## Li3YMg4 (Im-3m)
r2SCAN meta-GGA results
largest atom-resolved magnetic moment: 0.58 μB
saturation magnetisation μ_0M_s: 0.14 T
abs((N_↑ − N_↓)/(N_↑ + N_↓)) at E$_{F}$: 36 %

## Sr2CuTeO6 (I4/m)
r2SCAN+U+rVV10 results
largest atom-resolved magnetic moment: 0.73 μB
saturation magnetisation μ_0M_s: 0.00 T
FM stabilisation energy against the most favourable competing order: -4 meV per magnetic atom
experiment: ordered moment 0.69 μB (for Cu, at 1.5 K, by neutron diffraction)

## WMn2B4 (Immm)
DFT (PBEsol) results
largest atom-resolved magnetic moment: 1.58 μB
saturation magnetisation μ_0M_s: 0.67 T
abs((N_↑ − N_↓)/(N_↑ + N_↓)) at E$_{F}$: 38 %
FM stabilisation energy against the most favourable competing order: 27 meV per magnetic atom

## ThZr$_{2}$Co$_{9}$ (R$\bar{3}$m)
r2SCAN meta-GGA results
largest atom-resolved magnetic moment: 1.55 μB
saturation magnetisation μ_0M_s: 0.72 T
abs((N_↑ − N_↓)/(N_↑ + N_↓)) at E$_{F}$: 41 %
FM stabilisation energy against the most favourable competing order: 30 meV per magnetic atom

## Sc$_{2}$S (P4/nmm)
r2SCAN meta-GGA results
remark: the magnetic order is undecided
largest atom-resolved magnetic moment: 0.18 μB
saturation magnetisation μ_0M_s: 0.00 T
abs((N_↑ − N_↓)/(N_↑ + N_↓)) at E$_{F}$: 0.00 %
FM stabilisation energy against the most favourable competing order: -2 meV per magnetic atom

## BaMn$_{2}$O(PO$_{4}$)$_{2}$ (C2)
r2SCAN+U results
remark: the magnetic order is undecided
largest atom-resolved magnetic moment: 3.26 μB
saturation magnetisation μ_0M_s: 0.50 T
FM stabilisation energy against the most favourable competing order: 0.0 meV per magnetic atom

## Co$_{3}$H (P6$_{3}$/mmc)
r2SCAN meta-GGA results
largest atom-resolved magnetic moment: 2.00 μB
saturation magnetisation μ_0M_s: 1.74 T
abs((N_↑ − N_↓)/(N_↑ + N_↓)) at E$_{F}$: 59 %
FM stabilisation energy against the most favourable competing order: 147 meV per magnetic atom

## LuMn$_{6}$Sn$_{6}$ (P6/mmm)
r2SCAN meta-GGA results
largest atom-resolved magnetic moment: 3.61 μB
saturation magnetisation μ_0M_s: 0.00 T
abs((N_↑ − N_↓)/(N_↑ + N_↓)) at E$_{F}$: 0.00 %
FM stabilisation energy against the most favourable competing order: -8 meV per magnetic atom
experiment: ordered moment 2.15 μB (for Mn, roughly, at 2 K, by neutron diffraction)

## tetragonal Ba2YCu3O6 (P4/mmm)
r2SCAN+U results
largest atom-resolved magnetic moment: 0.59 μB
saturation magnetisation μ_0M_s: 0.00 T
FM stabilisation energy against the most favourable competing order: -173 meV per magnetic atom
experiment: ordered moment 0.64 μB (for Cu, low temperature, neutron diffraction)

## BaPr$_{3}$Ni$_{2}$O$_{8}$ (Amm2)
r2SCAN+U results
remark: 4f moments left out; the magnetic order is undecided
largest atom-resolved magnetic moment: 1.53 μB
saturation magnetisation μ_0M_s: 0.19 T
FM stabilisation energy against the most favourable competing order: 0.0 meV per magnetic atom

## NiAs$_{2}$O$_{6}$ (P$\bar{3}$1m)
r2SCAN+U results
largest atom-resolved magnetic moment: 1.75 μB
saturation magnetisation μ_0M_s: 0.00 T
FM stabilisation energy against the most favourable competing order: -6 meV per magnetic atom
experiment: ordered moment 2.11 μB (for Ni)

## V$_{2}$O$_{3}$F$_{3}$ (P1)
r2SCAN meta-GGA results
largest atom-resolved magnetic moment: 0.44 μB
saturation magnetisation μ_0M_s: 0.00 T
FM stabilisation energy against the most favourable competing order: -8 meV per magnetic atom

## MnSiO3 (C2/c)
r2SCAN+U results
largest atom-resolved magnetic moment: 4.24 μB
saturation magnetisation μ_0M_s: 0.00 T
FM stabilisation energy against the most favourable competing order: -13 meV per magnetic atom

## YMnFeO$_{5}$ (Pbam)
r2SCAN+U results
largest atom-resolved magnetic moment: 3.83 μB
saturation magnetisation μ_0M_s: 0.26 T
FM stabilisation energy against the most favourable competing order: -44 meV per magnetic atom

## BaCo(PO4)F (P212121)
r2SCAN+U results
largest atom-resolved magnetic moment: 2.58 μB
saturation magnetisation μ_0M_s: 0.00 T
FM stabilisation energy against the most favourable competing order: -4 meV per magnetic atom

## Sr9Sn3N2 (P-3m1)
HSE06 hybrid DFT results
largest atom-resolved magnetic moment: 0.02 μB
saturation magnetisation μ_0M_s: 0.02 T

## γ2-Mn5Al8 (R3m)
r2SCAN meta-GGA results
largest atom-resolved magnetic moment: 3.29 μB
saturation magnetisation μ_0M_s: 0.23 T
abs((N_↑ − N_↓)/(N_↑ + N_↓)) at E$_{F}$: 18 %

## TiSeCl (Pnma)
r2SCAN+D4 results
largest atom-resolved magnetic moment: 0.72 μB
saturation magnetisation μ_0M_s: 0.00 T
abs((N_↑ − N_↓)/(N_↑ + N_↓)) at E$_{F}$: 0.00 %
FM stabilisation energy against the most favourable competing order: -21 meV per magnetic atom

## alpha-manganese molybdate (C2/m)
r2SCAN meta-GGA results
largest atom-resolved magnetic moment: 4.07 μB
saturation magnetisation μ_0M_s: 0.00 T
FM stabilisation energy against the most favourable competing order: -13 meV per magnetic atom

## Ba$_{4}$GaSn$_{3}$ (Pmm2)
r2SCAN+rVV10 results
remark: the magnetic order is undecided
largest atom-resolved magnetic moment: 0.10 μB
saturation magnetisation μ_0M_s: 0.02 T
abs((N_↑ − N_↓)/(N_↑ + N_↓)) at E$_{F}$: 40 %

## Na2Gd2Ti3O10 (I4/mmm)
r2SCAN+U results
largest atom-resolved magnetic moment: 6.91 μB
saturation magnetisation μ_0M_s: 0.00 T
FM stabilisation energy against the most favourable competing order: -1 meV per magnetic atom

## Sr$_{2}$MnSbO$_{6}$ (I4/m)
r2SCAN meta-GGA results
largest atom-resolved magnetic moment: 3.25 μB
saturation magnetisation μ_0M_s: 0.37 T
FM stabilisation energy against the most favourable competing order: 7 meV per magnetic atom

## Lu$_{3}$Mg$_{2}$CrS$_{8}$ (R$\bar{3}$m)
r2SCAN meta-GGA results
largest atom-resolved magnetic moment: 2.84 μB
saturation magnetisation μ_0M_s: 0.00 T
FM stabilisation energy against the most favourable competing order: -5 meV per magnetic atom

## Ni$_{7}$Cu$_{2}$ (P$\bar{3}$1m)
r2SCAN meta-GGA results
largest atom-resolved magnetic moment: 0.74 μB
saturation magnetisation μ_0M_s: 0.55 T
abs((N_↑ − N_↓)/(N_↑ + N_↓)) at E$_{F}$: 72 %
FM stabilisation energy against the most favourable competing order: 15 meV per magnetic atom

## Ti$_{2}$NbSb (P4/mmm)
r2SCAN meta-GGA results
remark: the magnetic order is undecided
largest atom-resolved magnetic moment: 0.10 μB
saturation magnetisation μ_0M_s: 0.04 T
abs((N_↑ − N_↓)/(N_↑ + N_↓)) at E$_{F}$: 21 %
FM stabilisation energy against the most favourable competing order: 1 meV per magnetic atom

## CoRu$_{3}$ (Cmmm)
r2SCAN meta-GGA results
remark: the magnetic order is undecided
largest atom-resolved magnetic moment: 1.32 μB
saturation magnetisation μ_0M_s: 0.00 T
abs((N_↑ − N_↓)/(N_↑ + N_↓)) at E$_{F}$: 0.00 %

## CuV2O6 (P-1)
HSE06 hybrid DFT results
remark: the magnetic order is undecided
largest atom-resolved magnetic moment: 0.76 μB
saturation magnetisation μ_0M_s: 0.10 T
experiment: ordered moment 0.7 μB (triclinic, for Cu, 0 K, powder neutron diffraction with NMR extrapolation)

## Tc$_{2}$Fe$_{3}$Si (I4$_{1}$/amd)
r2SCAN meta-GGA results
remark: the magnetic order is undecided
largest atom-resolved magnetic moment: 2.76 μB
saturation magnetisation μ_0M_s: 0.00 T
abs((N_↑ − N_↓)/(N_↑ + N_↓)) at E$_{F}$: 0.00 %
FM stabilisation energy against the most favourable competing order: -2 meV per magnetic atom

## W2Fe21B6 (Fm-3m)
r2SCAN meta-GGA results
largest atom-resolved magnetic moment: 3.11 μB
saturation magnetisation μ_0M_s: 1.78 T
abs((N_↑ − N_↓)/(N_↑ + N_↓)) at E$_{F}$: 2 %
FM stabilisation energy against the most favourable competing order: 49 meV per magnetic atom

## Ca$_{3}$VO$_{6}$ (Cmc2$_{1}$)
r2SCAN meta-GGA results
largest atom-resolved magnetic moment: 0.42 μB
saturation magnetisation μ_0M_s: 0.00 T
FM stabilisation energy against the most favourable competing order: -20 meV per magnetic atom

## orthorhombic gadolinium manganite
r2SCAN+U results
largest atom-resolved magnetic moment: 6.85 μB
saturation magnetisation μ_0M_s: 0.60 T
FM stabilisation energy against the most favourable competing order: -11 meV per magnetic atom

## Y$_{12}$Ni$_{6}$In (Im$\bar{3}$)
r2SCAN meta-GGA results
remark: the magnetic order is undecided
largest atom-resolved magnetic moment: 0.09 μB
saturation magnetisation μ_0M_s: 0.05 T
abs((N_↑ − N_↓)/(N_↑ + N_↓)) at E$_{F}$: 6 %